Measurements on Fe3CaO5 (Cmcm) find a volume of 10.62 Å³/atom (diffraction). According to r2SCAN+U, Fe3CaO5 in #63 has a volume of 10.7 A^3/atom.

In the lab, TaP (I41md) shows a bulk modulus of 225 GPa (synchrotron XRD in a diamond anvil cell). At the r2SCAN meta-GGA level, TaP in I41md shows a B0 of 215 GPa.

At the r2SCAN meta-GGA level, Mn2Lu in #63 shows a volume of 18.9 A^3/atom.

According to r2SCAN+rVV10, AuLiI2 in #154 has a volume of 32.1 A^3/atom.

At the r2SCAN linear response, Monte Carlo level, NiKH3 in #221 shows a Néel temperature from linear-response theory of 725 K.

At the HSE06 hybrid DFT level, KAgC2N2 in #148 shows a calculated direct gap Eg^dir of 4.05 eV.

According to HSE06 hybrid DFT, NaTbO2 in C2 (remark: 4f levels left out) has a calculated E_gap of 5.59 eV.

According to r2SCAN meta-GGA, Cs4P2O7 in #8 has a volume of 22.2 A^3/atom.